First-principles data

At the GGA-PBE level, NbSiO4 (Cmmm) shows a density of 5.181 g/cm^3, a mean nearest-neighbour (NN) spacing of 1.840 Å, a lattice parameter a of 6.472 Å, a lattice parameter b of 6.579 Å, a lattice parameter c of 2.785 Å and an average Si-site bond length (6 nearest neighbors) of 1.812 Å. At the rev-vdW-DF2 level, O$_{3}$Si$_{2}$ (No. 63) shows a density of 3.210 g/cm^3, a mean nearest-neighbour (NN) spacing of 1.793 Å, a lattice parameter a of 2.631 Å, a lattice parameter b of 11.64 Å, a lattice parameter c of 7.039 Å and a Si-site bond distance averaged over the first neighbor shell of 2.126 Å. At the GGA-PBEsol level, RbLaSn<sub>2</sub>S<sub>6</sub> (P4/mmm) shows a density of 4.425 g/cm^3, a mean nearest-neighbour (NN) spacing of 2.685 Å, a lattice parameter a of 4.908 Å, a lattice parameter c of 10.19 Å and an average Sn-site bond length (6 nearest neighbors) of 2.550 Å. According to GGA-PBE, NbTiCr2N2 (P4mm) has a density of 6.968 g/cm^3, a mean nearest-neighbour (NN) spacing of 2.050 Å, a lattice parameter a of 2.991 Å, a lattice parameter c of 7.267 Å and an average Ti-site bond length (5 nearest neighbors) of 2.149 Å. At the PBE+D3(BJ) level, MoS$_{2}$Se$_{2}$V (No. 187) shows a density of 5.691 g/cm^3, a mean nearest-neighbour (NN) spacing of 2.438 Å, a lattice parameter a of 3.217 Å, a lattice parameter c of 12.01 Å and an average V-site bond length (6 nearest neighbors) of 2.363 Å. At the GGA-PBEsol level, Al$_{2}$S$_{3}$ (No. 9) shows a density of 2.346 g/cm^3, a mean nearest-neighbour (NN) spacing of 2.226 Å, a lattice parameter a of 11.16 Å, a lattice parameter b of 6.406 Å, a lattice parameter c of 6.978 Å and a β (conventional cell) of 121.6 °. In the lab, Al2S3 (wurtzite) shows a density of 2550 kg/m³. According to GGA-PBEsol, In2Ga3AlP6 (P3m1) has a density of 4.123 g/cm^3, a mean nearest-neighbour (NN) spacing of 2.398 Å, a lattice parameter a of 3.937 Å, a lattice parameter c of 19.55 Å and an average P-site bond length (4 nearest neighbors) of 2.424 Å. According to GGA-PBEsol, hcp Au (initially HCP) has a density of 19.24 g/cm^3, a mean nearest-neighbour (NN) spacing of 2.859 Å, a lattice parameter a of 2.859 Å, a lattice parameter c of 4.802 Å and a d$_{min}$(Au–any atom) of 2.859 Å. Experiment gives Au (P63/mmc) a = 2.9, c = 4.88 Å (diffraction). Experiment gives Au (Fm-3m) a density of 19281 kg/m³ (hard drawn). According to GGA-PBE, NiPdSi$_{2}$ (No. 11) has a density of 6.713 g/cm^3, a mean nearest-neighbour (NN) spacing of 2.351 Å, a lattice parameter a of 5.443 Å, a lattice parameter b of 3.399 Å, a lattice parameter c of 5.917 Å and a β (conventional cell) of 90.47 °. According to r²SCAN, K3TaV2O9 (P4/mmm) has a density of 5.187 g/cm^3, a mean nearest-neighbour (NN) spacing of 2.069 Å, a lattice parameter a of 3.885 Å, a lattice parameter c of 11.54 Å and an average V-site bond length (6 nearest neighbors) of 1.920 Å. According to GGA-PBE, wurtzite CdTe (No. 186) (Cmc21 symmetry before relaxation) has a density of 5.494 g/cm^3, a mean nearest-neighbour (NN) spacing of 2.865 Å, a lattice parameter a of 4.675 Å, a lattice parameter c of 7.665 Å and a d$_{min}$(Cd–any atom) of 2.865 Å. In the lab, it shows a density of 5.9 g/cm³ (wurtzite, 300 K) and a = 4.57, c = 7.47 Å (wurtzite, 298 K). At the r²SCAN level, F$_{6}$InNa$_{3}$ (No. 225) shows a density of 3.333 g/cm^3, a mean nearest-neighbour (NN) spacing of 2.249 Å, a lattice parameter a of 8.403 Å and an average In-site bond length (6 nearest neighbors) of 2.058 Å. According to GGA-PBEsol, KLaSe$_{6}$Zr$_{2}$ (No. 123) has a density of 5.022 g/cm^3, a mean nearest-neighbour (NN) spacing of 2.781 Å, a lattice parameter a of 5.171 Å, a lattice parameter c of 10.32 Å and an average Zr-site bond length (6 nearest neighbors) of 2.604 Å. According to GGA-PBEsol, BiF$_{6}$Li (No. 148) has a density of 5.021 g/cm^3, a mean nearest-neighbour (NN) spacing of 2.020 Å, a lattice parameter c of 14.05 Å and an average Bi-site bond length (6 nearest neighbors) of 2.020 Å. Experiment gives it a = 5.181, c = 13.99 Å (diffraction). At the r²SCAN level, Si$_{2}$Sn (No. 139) shows a density of 4.924 g/cm^3, a mean nearest-neighbour (NN) spacing of 2.637 Å, a lattice parameter a of 3.372 Å, a lattice parameter c of 10.37 Å and a d$_{min}$(Sn–any atom) of 2.942 Å. At the GGA-PBEsol level, NbO$_{6}$Pb$_{2}$Zr (No. 107) shows a density of 8.343 g/cm^3, a mean nearest-neighbour (NN) spacing of 2.133 Å, a lattice parameter a of 5.810 Å, a lattice parameter c of 8.191 Å and an average Nb-site bond length (6 nearest neighbors) of 2.011 Å. At the GGA-PBEsol level, Al$_{3}$N$_{4}$Y (No. 12) shows a density of 4.707 g/cm^3, a mean nearest-neighbour (NN) spacing of 2.051 Å, a lattice parameter a of 13.62 Å, a lattice parameter b of 2.990 Å, a lattice parameter c of 10.11 Å and a β (conventional cell) of 129.3 °. At the rev-vdW-DF2 level, CuO (No. 129) shows a density of 5.588 g/cm^3, a mean nearest-neighbour (NN) spacing of 1.946 Å, a lattice parameter a of 3.839 Å, a lattice parameter c of 3.207 Å and an average Cu-site bond length (4 nearest neighbors) of 1.946 Å. Measurements on CuO (monoclinic, C2/c) find a density of 6.45 g/cm³ (293 K). At the GGA-PBEsol level, stannite CdCu$_{2}$Se$_{4}$Sn (No. 121) shows a density of 5.817 g/cm^3, a mean nearest-neighbour (NN) spacing of 2.451 Å, a lattice parameter a of 5.809 Å, a lattice parameter c of 11.41 Å and an average Cd-site bond length (4 nearest neighbors) of 2.637 Å. Experimentally, it has a density of 5.75 g/cm³ (tetragonal, experimental density) and a = 5.832 Å (tetragonal). At the GGA-PBE level, AsBInSb (No. 156) shows a density of 5.646 g/cm^3, a mean nearest-neighbour (NN) spacing of 2.304 Å, a lattice parameter a of 4.001 Å, a lattice parameter c of 6.838 Å and an average Sb-site bond length (3 nearest neighbors) of 2.421 Å. According to GGA-PBEsol, NiSi (No. 194) has a density of 4.818 g/cm^3, a mean nearest-neighbour (NN) spacing of 2.227 Å, a lattice parameter a of 3.938 Å, a lattice parameter c of 4.455 Å and a d$_{min}$(Ni–any atom) of 2.227 Å. Experimentally, NiSi (B31 (MnP type), Pnma) has a density of 5.86 g/cm³. At the GGA-PBEsol level, Zr2AlN (P63/mmc) shows a density of 5.770 g/cm^3, a mean nearest-neighbour (NN) spacing of 2.428 Å, a lattice parameter a of 3.222 Å, a lattice parameter c of 14.31 Å and an average Zr-site bond length (3 nearest neighbors) of 2.248 Å. According to GGA-PBE, V$_{2}$W (No. 227) has a density of 11.08 g/cm^3, a mean nearest-neighbour (NN) spacing of 2.616 Å, a lattice parameter a of 6.996 Å and an average W-site bond length (16 nearest neighbors) of 2.933 Å. At the GGA-PBEsol level, bcc Ag shows a density of 10.70 g/cm^3, a mean nearest-neighbour (NN) spacing of 2.791 Å, a lattice parameter a of 3.223 Å and a d$_{min}$(Ag–any atom) of 2.791 Å. In the lab, Ag (phase not stated) shows a density of 10.5 g/cm³ (293 K, cubic).